ordered ZnS₀.₂Se₀.₄Te₀.₄ in Cm, no. 8; r2SCAN meta-GGA; a 13.56 Å; cell length b 4.103 Å; unit-cell edge length c 10.03 Å
ZrRu2Sn in Fm-3m; r2SCAN meta-GGA; a 6.434 Å
GaNbO₄ in C2/m, no. 12; HSE06 hybrid DFT; a 12.50 Å; cell length b 3.779 Å; unit-cell edge length c 6.611 Å; mass density 5.063 g/cm³; nearest-neighbor distance averaged over all atoms 1.876 Å; β angle of the conventional unit cell 107.9 deg; vs lab value: a = 12.66, b = 3.792, c = 6.615 Å (diffraction, on the paper's own axes)
Bi₂Pd in Fm3̄m, no. 225; r2SCAN meta-GGA; a 6.807 Å; mass density 11.04 g/cm³; nearest-neighbor distance averaged over all atoms 2.947 Å; minimum atomic pair distance r_min 2.947 Å; vs lab value: Bi2Pd (froodite, C2/m): density = 11.5 g/cm³ (synthetic, measured)
Ta2W3Mo2 in C2/m; r2SCAN meta-GGA; a 4.547 Å; cell length b 3.184 Å; unit-cell edge length c 15.95 Å
Ga4Al2P3Sb3 in Cm; r2SCAN meta-GGA; a 13.55 Å; cell length b 4.100 Å; unit-cell edge length c 11.64 Å
Fe3Al2Si3 in P-1, Sn substituting for Si (6-fold site), 1 in 12; r2SCAN meta-GGA; a 4.608 Å; cell length b 6.292 Å; unit-cell edge length c 7.439 Å; mean dopant–neighbour distance over the 6 closest atoms 2.542 Å; volume change per atom 2.447 %
Ca₂LaAu₂, (101)-oriented film, film thickness ~8 Å, plane indexed on the ordered lattice; GGA-PBEsol; a 7.872 Å; cell length b 8.987 Å; nearest-neighbor distance averaged over all atoms 2.912 Å; vertical height h between the lowest and highest atoms 6.718 Å
ordered In₀.₈₇₅Ga₀.₁₂₅As₀.₈₇₅Sb₀.₁₂₅ in Cm, no. 8; r2SCAN meta-GGA; a 12.20 Å; cell length b 8.638 Å; unit-cell edge length c 8.654 Å
Y₆Co₂Zn in Immm, no. 71; r2SCAN meta-GGA; a 9.277 Å; cell length b 9.631 Å; unit-cell edge length c 9.809 Å
ScRhCuSi₂ in I4̄m2, no. 119; r2SCAN meta-GGA; a 3.863 Å; unit-cell edge length c 10.02 Å; mass density 5.944 g/cm³; nearest-neighbor distance averaged over all atoms 2.453 Å; minimum atomic pair distance r_min 2.288 Å
Zn6Se5Te in Cm, P substituting for Se (site 3 of 5), 1 in 15; r2SCAN meta-GGA; a 15.07 Å; cell length b 4.001 Å; unit-cell edge length c 9.711 Å; mean dopant–neighbour distance over the 4 closest atoms 2.300 Å; volume change per atom -0.892 %
Ta₂Mo₃ in I4/mmm, no. 139; r2SCAN meta-GGA; a 3.198 Å; unit-cell edge length c 16.08 Å
ordered CuGa₀.₇₅Al₀.₂₅O₂ in P2/m, no. 10; r2SCAN meta-GGA; a 5.090 Å; cell length b 2.935 Å; unit-cell edge length c 11.40 Å
ZrCo₄Au in F4̄3m, no. 216, Al substituting for Co, substituted fraction x = 1/16; r2SCAN meta-GGA; a 6.880 Å; mean dopant–neighbour distance over the 6 closest atoms 2.461 Å; volume change per atom 0.897 %
La₂Au₄Ga₃Sb in P4̄m2, no. 115; r2SCAN meta-GGA; a 4.467 Å; unit-cell edge length c 10.98 Å
M'-YTaO₄, Sc substituting for Ta, substituted fraction x = 1/4; r2SCAN meta-GGA; a 5.183 Å; cell length b 5.456 Å; unit-cell edge length c 5.284 Å; mean dopant–neighbour distance over the 6 closest atoms 2.105 Å; volume change per atom 0.894 %
MgPb₂SnSe₄ in P1̄, no. 2; r2SCAN meta-GGA; a 4.209 Å; cell length b 7.342 Å; unit-cell edge length c 7.351 Å
2H-NbS₂, Ge substituting for S, doped with 25% germanium; r2SCAN+rVV10; a 3.245 Å; unit-cell edge length c 11.79 Å; mean dopant–neighbour distance over the 3 closest atoms 2.767 Å; volume change per atom -7.443 %
ZnTa2O6 in P42/mnm; HSE06 hybrid DFT; a 4.748 Å; unit-cell edge length c 9.197 Å; mass density 8.383 g/cm³; nearest-neighbor distance averaged over all atoms 1.991 Å; minimum atomic pair distance r_min 1.972 Å
FeCo₂Pt in P4/mmm, no. 123, Ni substituting for Co, substituted fraction x = 1/16; GGA-PBEsol; a 3.634 Å; unit-cell edge length c 3.613 Å; mean dopant–neighbour distance over the 12 closest atoms 2.570 Å; volume change per atom -0.016 %
Ti₅Pt₄Pd in P4/mmm, no. 123; r2SCAN meta-GGA; a 2.806 Å; unit-cell edge length c 19.39 Å; mass density 12.25 g/cm³; nearest-neighbor distance averaged over all atoms 2.770 Å; minimum atomic pair distance r_min 2.763 Å
CuAu-ordered Ga2AsSb in P-4m2; r2SCAN meta-GGA; a 4.177 Å; unit-cell edge length c 5.901 Å
GeF₂ in P2₁2₁2₁, no. 19, Sn substituting for Ge, doped with 6.25% tin; r2SCAN+rVV10; a 4.491 Å; cell length b 5.124 Å; unit-cell edge length c 8.021 Å; mean dopant–neighbour distance over the 2 closest atoms 2.122 Å; volume change per atom 0.893 %